Computed values

We ran DFT-PBEsol on α2-Ti3Al and found that its energy of formation is -0.29 eV/atom. As measured, it has a formation enthalpy of -101.2 kJ/mol (from fcc Al and alpha-Ti). When Li6BiSb in P4/mmm, No. 123 (superlattice, 1/1 stacking) is calculated with MACE-MPA-0 (machine-learned potential), the energy of formation is -0.59 eV/atom. When RhPtTi2 in P4/mmm is calculated with PET-OMat-S (machine-learned potential), the energy of formation is -0.78 eV/atom. When In2AlN3 in P-3m1, No. 164 is calculated with PET-OMAD-S (machine-learned potential), the energy of formation is -0.24 eV/atom. When WMoN in R3m, No. 160 is calculated with DFT-PBEsol, the energy of formation is -0.30 eV/atom. We ran PET-MAD-S 1.6 (machine-learned potential) on InPd2Sb in P-6m2, No. 187 and found that its energy of formation is -0.49 eV/atom. We ran DFT (LDA) on rhombohedral NaN3 (remark: doubtful: it includes the strain energy of another functional's geometry) and found that its energy of formation is -0.32 eV/atom. In the lab, NaN3 (R-3m) shows a formation enthalpy of 0.057 eV/atom (298 K). We ran PW91 on ScGaN2 in R-3m, No. 166 (remark: doubtful: it includes the strain energy of another functional's geometry) and found that its energy of formation is -1.19 eV/atom. We ran DFT-PBE on NbTaW2 in P4/mmm, No. 123 (remark: doubtful: it includes the strain energy of another functional's geometry) and found that its energy of formation is -0.05 eV/atom. When HfTaNb2N4 in P-6m2, No. 187 is calculated with PET-MAD-S 1.6 (machine-learned potential), the energy of formation is -1.48 eV/atom. We ran vdW-DF-C09 on HfPtSi in F-43m, No. 216 and found that its energy of formation is -1.00 eV/atom. When VGeSi in P4/nmm, No. 129 is calculated with DFT-PBEsol, the energy of formation is -0.36 eV/atom. When InAuPdSb in P3m1, No. 156 is calculated with DFT-PBEsol, the energy of formation is -0.33 eV/atom. We ran PET-OMat-S (machine-learned potential) on D022 NbAl3 in I4/mmm, No. 139 and found that its energy of formation is -0.42 eV/atom. When K3LiBr4 in Pm-3m, No. 221 is calculated with DFT-PBE, the energy of formation is -1.70 eV/atom. We ran DFT (LDA) on Ni2AgGe in Fm-3m, No. 225 and found that its energy of formation is -0.02 eV/atom. When TaWVRu in F-43m is calculated with MACE-MPA-0 (machine-learned potential), the energy of formation is -0.12 eV/atom. We ran MACE-MPA-0 (machine-learned potential) on Pt2GeSi in P4mm and found that its energy of formation is -0.47 eV/atom. We ran DFT (LDA) on Hf3ZrN4 in P4/mmm and found that its energy of formation is -2.16 eV/atom. When OsC2 in Pmmn, No. 59 is calculated with DFT-PBEsol, the energy of formation is 0.98 eV/atom. We ran DFT (LDA) on B2NAs in P-4m2, No. 115 and found that its energy of formation is -0.24 eV/atom. When CsCl-type YZn is calculated with LAK, the energy of formation is -0.40 eV/atom. As measured, it has a formation enthalpy of -89.7 kJ/mol (give or take 0.023, extrapolated from higher temperatures, at 298 K, from the vapour pressure of zinc). We ran DFT-PBEsol on antiperovskite Sc3BPb and found that its energy of formation is -0.55 eV/atom. When L10 NiCu is calculated with MS2 (remark: doubtful: it includes the strain energy of another functional's geometry), the energy of formation is 0.08 eV/atom. We ran DFT (LDA) on ZnSe in P6_3/mmc, No. 194 and found that its energy of formation is -0.41 eV/atom. Measurements on ZnSe (F-43m) find a formation enthalpy of -163 kJ/mol (298 K). When MoAl2 in P6/mmm is calculated with rSCAN (remark: doubtful: it includes the strain energy of another functional's geometry), the energy of formation is -0.17 eV/atom. We ran DFT (LDA) on CaGaSiH in P3m1, No. 156 and found that its energy of formation is -0.49 eV/atom. We ran DFT-r2SCAN on ScAuGe in P6_3mc, No. 186 and found that its energy of formation is -0.80 eV/atom. We ran DFT-PBEsol on LuOF in R-3m, No. 166 and found that its energy of formation is -3.86 eV/atom. We ran DFT-PBEsol on NbSiC2 in R3m, No. 160 and found that its energy of formation is 0.13 eV/atom. We ran PBE+D4 on HgZn2SSe2 in I-4m2, No. 119 and found that its energy of formation is -0.57 eV/atom. When AgSn3 in P-6m2, No. 187 is calculated with PBE+D3(BJ) (remark: doubtful: it includes the strain energy of another functional's geometry), the energy of formation is 0.00 eV/atom.